Computed values

* ZnY2ScN (P4/mmm): r²SCAN V/N 20.1 Å^3/atom
* CsRbNa2Zr2O6 (Amm2, No. 38): HSE Debye temperature derived from elastic moduli 280.4 K
* NaAsTi2O6 (C2/m, No. 12): HSE D_calc 3.590 g/cc, mean distance to the closest neighbouring atom 1.902 Å, cell length a 10.50 Å, lattice parameter b 5.333 Å, unit-cell edge length c 5.236 Å, β (conventional cell) 114.0 °
* NaMoTl2F6 (Fm-3m, No. 225): GW (G0W0@r²SCAN) computed Eg 3.49 eV
* Ga4Al2AsP5 (Cm, No. 8): GGA-PBEsol direction-averaged optical dielectric constant 10.01, static refractive index n(0) averaged over directions 3.163
* Co3RuAl2 (P4mm): PET-OMat-S (machine-learned potential) frequency of the highest optical mode at Γ in the computed cell 360.5 cm^-1
* In3Ga4P4As3 (R3m): optB86b-vdW (remark: doubtful: it includes the strain energy of another functional's geometry) E_f -0.25 eV atom⁻¹
* LaSi2NbO8 (I-4m2, No. 119): GGA-PBEsol (remark: doubtful: two programs disagree under PBEsol) effective mass of electrons 3.26 m_0
* Zr2AuAg (P4/mmm, No. 123): vdW-DF3-opt2 (remark: doubtful: it includes the strain energy of another functional's geometry) E_f -0.29 eV atom⁻¹
* Sc2AsTe (P63/mmc): r²SCAN lowest Γ-point phonon frequency excluding acoustic modes (imaginary reported as negative) 81.26 cm^-1
* TaNi2Ga (Fm-3m, No. 225): PET-OMAD-S (machine-learned potential) Hill-averaged shear modulus GH 32.59 GPa, E_VRH 92.66 GPa, elastic tensor component C11 209.3 GPa, elastic tensor component C12 191.7 GPa, elastic tensor component C44 71.84 GPa, Poisson's ratio from the Hill-averaged bulk and shear moduli 0.422
* InGa4PAs4 (Cm): PBEsol0 V/N 22.7 Å^3/atom
* AgCd2AlTe4 (I-42m), at 6 GPa: PET-MAD-S 1.6+D3(BJ) (machine-learned potential) V/N 29.0 Å^3/atom
* Hf2ThO3I6 (Cm): rVV10 effective mass of electrons 0.52 m_0
* Rb2AlH5 (P4/mmm, No. 123): DFT-LDA effective mass of electrons 0.46 m_0
* BaGe2 (P-3m1, No. 164): r²SCAN+rVV10 density of electronic states g(E) within roughly 0.2 eV on either side of the Fermi level 0.106 states/eV per atom
* CaYGaSi (Amm2, No. 38): mBEEF (remark: doubtful: it includes the strain energy of another functional's geometry) E_f -0.63 eV atom⁻¹
* InAl2NP2 (P3m1, No. 156), pressure: 8 GPa: r²SCAN V/N 17.4 Å^3/atom
* LaPtTe (P-6m2, No. 187): PET-OMat-S (machine-learned potential) Hill-averaged shear modulus GH 27.99 GPa, E_VRH 75.50 GPa, elastic tensor component C11 140.2 GPa, elastic tensor component C12 98.63 GPa, elastic tensor component C13 50.25 GPa, elastic tensor component C33 102.1 GPa
* PtAgCuAl (P42/mmc, No. 131): GGA-PBEsol E_f -0.37 eV atom⁻¹
* Mo3Rh2Pt (P-6m2, No. 187): vdW-DF3-opt2 bulk modulus B0 280 GPa
* SnGe (Cm, No. 8): r²SCAN density of electronic states g(E) within roughly 0.2 eV on either side of the Fermi level 0.081 states/eV per atom
* SiGeO4 (Cc, No. 9): r²SCAN V/N 15.5 Å^3/atom
* NbCoSi (F-43m, No. 216), uniaxially strained by +3% along [111]: r²SCAN (remark: without LO-TO splitting) highest phonon wavenumber at q = 0 (without LO–TO splitting) 335 cm^-1
* KInO2 (P63/mmc, No. 194), +2% biaxial strain parallel to (11-20), zero out-of-plane strain: r²SCAN lowest Γ-point phonon frequency excluding acoustic modes (imaginary reported as negative) 47.85 cm^-1, direction-averaged optical dielectric constant 3.621, static refractive index n(0) averaged over directions 1.903
* SrCaAuZn (Amm2, No. 38): DFT-LDA density of electronic states g(E) within roughly 0.2 eV on either side of the Fermi level 0.645 states/eV per atom, avg. Fermi velocity vF 4.041 10⁵ m/s
* YbCo2 (Fd-3m, No. 227), (001)-plane biaxial strain: +2%: DFT-LDA (remark: doubtful) V/N 13.1 Å^3/atom; vs experiment: unstrained YbCo2 (Fd-3m): volume 15.04 Å³/atom (diffraction)
* BaMoO4 (Cmcm): BEEF-vdW (remark: doubtful) directionally averaged hole effective mass (harmonic mean) 5.898 m_0
* Na4Be4AsP3 (Imm2, No. 44): SOGGA11 V/N 18.5 Å^3/atom
* Rb2YScSe4 (P2/m, No. 10), uniaxially strained by +2.4% along [001]: evGW@r²SCAN computed Eg 3.77 eV
* MoPtNi2 (I4/mmm, No. 139): HSE computed Eg 0.00 eV
* α-TiAu: r²SCAN+SOC density of electronic states g(E) within roughly 0.2 eV on either side of the Fermi level 0.509 states/eV per atom, avg. Fermi velocity vF 4.316 10⁵ m/s